First-principles data

formula, symmetry, functional, volume [Å³ per atom], experiment
ClCsK2O, P4/mbm, optB88-vdW, 29.2, -
AsO16P3Sc2V2, Cm, PET-OMat-S (machine-learned potential), 12.0, -
Cs4La4Bi4SeS, Cmmm, r2SCAN, 45.3, -
H3I6ScY2, Cm, HSE06+D3(BJ), 24.0, -
CuNi2, C2/c, MACE-MPA-0 (machine-learned potential), 11.2, -
BiLaNi2Sb, P4/nmm, PBEsol, 20.6, -
AcI2O4Sr2Y, Amm2, r2SCAN, 24.5, -
PdAu6In, Fmmm, PET-OMAD-S (machine-learned potential), 17.0, -
Zr3O, P-31c, MACE-MPA-0 (machine-learned potential), 18.2, Zr3O (R-3c): volume 17.83 Å³/atom (diffraction)
Nb2Ni, P4/nmm, r2SCAN, 15.5, -
CaBi2O4, C2/m, HSE06, 17.5, -
AgPdSnZr, F-43m, HISS, 18.5, -
orthorhombic GaLaO3, -, HSE06, 11.8, volume 11.74 Å³/atom (diffraction)
HfZrSeTe3, Cm, r²SCAN+D3(BJ), 29.7, -
C6MoNb5, P-62m, PBEsol, 11.1, -
AuBaGeIn2, I4mm, PBEsol, 25.1, -